{"formula": "perovskite-type YRh3B", "sg": "Pm-3m", "xc": "DFT-r2SCAN", "maximum on-site magnetic moment [μ_B]": 0.19, "net magnetization [T]": 0.09, "absolute spin polarisation at the Fermi level [%]": 3, "lowest energy among non-FM spin configurations, referenced to FM [meV per magnetic atom]": 2}
{"formula": "hexagonal Ba₃HgGa₂Al₃", "sg": "P6̄2m, #189", "xc": "DFT-r2SCAN", "net spin moment [μ_B/atom]": 0.00}
{"formula": "Rb2CuAlCl6", "sg": "C2", "xc": "DFT-PBE", "formation energy [eV/atom]": -1.59}
{"formula": "CH5PO", "sg": "P21/m", "xc": "r²SCAN+D4", "atomic volume [Å³/atom]": 9.4}
{"formula": "tetragonal Ti₃Ag₂", "sg": "I4/mmm, #139", "xc": "DFT-r2SCAN", "net spin moment [μ_B/atom]": 0.00}
{"formula": "tetragonal Yb₄Ge₂O", "sg": "I4/mmm, #139", "xc": "DFT-r2SCAN", "formation energy [eV/atom]": -1.49}
{"formula": "orthorhombic zinc tin nitride", "sg": "Pna2₁, #33", "xc": "DFT-r2SCAN", "atomic volume [Å³/atom]": 13.5}
{"formula": "AgTaCl6", "sg": "R-3", "xc": "DFT-r2SCAN", "crystal density [g/cm3]": 4.14, "energy above the convex hull of competing phases [meV/atom]": 2, "cohesive energy of the solid [eV/atom]": 3.68}
{"formula": "ZnMnGeO4", "sg": "Pnma", "xc": "r²SCAN+U", "atomic volume [Å³/atom]": 11.8}
{"formula": "tetragonal Rb₃CoCl₅", "sg": "I4/mcm, #140", "xc": "r²SCAN+U", "crystal density [g/cm3]": 2.97, "energy above the convex hull of competing phases [meV/atom]": -7}
{"formula": "cubic MnZn₇", "sg": "Fm3̄m, #225", "xc": "DFT-r2SCAN", "formation energy [eV/atom]": -0.04}
{"formula": "thortveitite-type manganese(II) pyroarsenate", "xc": "DFT-r2SCAN", "net spin moment [μ_B/atom]": 0.00}
{"formula": "hexagonal manganese thiochromite", "sg": "P6₃mc, #186", "xc": "DFT-r2SCAN", "maximum on-site magnetic moment [μ_B]": 4.12, "net magnetization [T]": 0.55, "lowest energy among non-FM spin configurations, referenced to FM [meV per magnetic atom]": -73, "experiment": "MnCr2S4 (Fd-3m): ordered moment 4.7 μB (for Mn, at 4.2 K, by neutron diffraction); MnCr2S4 (spinel, Fd-3m): saturation moment per atom 0.181 μB (4.2 K, at 10 kOe)"}
{"formula": "orthorhombic TiReB", "sg": "Cmcm, #63", "xc": "DFT-r2SCAN", "atomic volume [Å³/atom]": 11.7}
{"formula": "orthorhombic CoFeAlO₄", "sg": "Imma, #74", "xc": "PBE+U", "formation energy [eV/atom]": -2.07}
{"formula": "CsNaBe2F6", "sg": "I4/mmm", "xc": "DFT-r2SCAN", "net spin moment [μ_B/atom]": 0.00}
{"formula": "Ni4Sn7As6", "sg": "R-3", "xc": "DFT-r2SCAN", "crystal density [g/cm3]": 7.41, "energy above the convex hull of competing phases [meV/atom]": 71, "cohesive energy of the solid [eV/atom]": 3.56, "total DOS at the Fermi energy [per eV per atom]": 0.30}
{"formula": "trigonal NbVCN", "sg": "P3̄m1, #164", "xc": "DFT-r2SCAN", "formation energy [eV/atom]": -0.89}
{"formula": "Heusler TmCu₂In", "xc": "DFT-r2SCAN", "remark": "4f moments left out", "net spin moment [μ_B/atom]": 0.00}
{"formula": "tetragonal Mg₂SbN₃", "sg": "P4₂/mnm, #136", "xc": "r²SCANh", "formation energy [eV/atom]": -0.49}
{"formula": "SrLaF4", "sg": "P4/mmm", "xc": "DFT-r2SCAN", "formation energy [eV/atom]": -4.00}
{"formula": "NaTcCl6", "sg": "R-3", "xc": "r²SCAN+rVV10", "crystal density [g/cm3]": 2.93, "cohesive energy of the solid [eV/atom]": 3.14, "total DOS at the Fermi energy [per eV per atom]": 0.423}
{"formula": "C14 HfMn₂", "sg": "P6₃/mmc, #194", "xc": "DFT-PBE", "crystal density [g/cm3]": 11.32, "energy above the convex hull of competing phases [meV/atom]": -96, "cohesive energy of the solid [eV/atom]": 4.98, "total DOS at the Fermi energy [per eV per atom]": 1.19}
{"formula": "cubic calcium nitride fluoride", "sg": "Fd3̄m, #227", "xc": "an optimally tuned hybrid", "calculated band gap Eg [eV]": 3.57}
{"formula": "orthorhombic IrAsTe", "sg": "Pca2₁, #29", "xc": "DFT-r2SCAN", "crystal density [g/cm3]": 10.97, "experiment": "IrAsTe (pyrite type, Pa-3): density 11.19 g/cm³ (298 K, X-ray density)"}
{"formula": "hexagonal vanadium(II) oxide", "sg": "P6₃/mmc, #194", "xc": "DFT-HSE06", "calculated Eg^dir [eV]": 3.50}
{"formula": "γ-lithium iron dioxide", "xc": "PBE+U", "maximum on-site magnetic moment [μ_B]": 3.86, "net magnetization [T]": 0.00, "lowest energy among non-FM spin configurations, referenced to FM [meV per magnetic atom]": -226, "experiment": "ordered moment 4.5 μB (tetragonal, for Fe, 77 K)"}
{"formula": "rhombohedral La₂CuFeO₆", "sg": "R3̄, #148", "xc": "r²SCAN+U", "atomic volume [Å³/atom]": 11.8}
{"formula": "orthorhombic Cs₂LiCoCl₆", "sg": "Pnnm, #58", "xc": "DFT-HSE06", "calculated band gap Eg [eV]": 3.49}
{"formula": "cubic Ra₂AuSb", "sg": "Fm3̄m, #225", "xc": "DFT-r2SCAN", "crystal density [g/cm3]": 8.39, "energy above the convex hull of competing phases [meV/atom]": 6, "cohesive energy of the solid [eV/atom]": 3.23}
{"formula": "tetragonal Ir₂FeGa", "sg": "P4/mmm, #123", "xc": "DFT-r2SCAN", "atomic volume [Å³/atom]": 13.7}
{"formula": "orthorhombic Ni₃Sn", "sg": "Pmmn, #59", "xc": "DFT-r2SCAN", "K0 [GPa]": 188}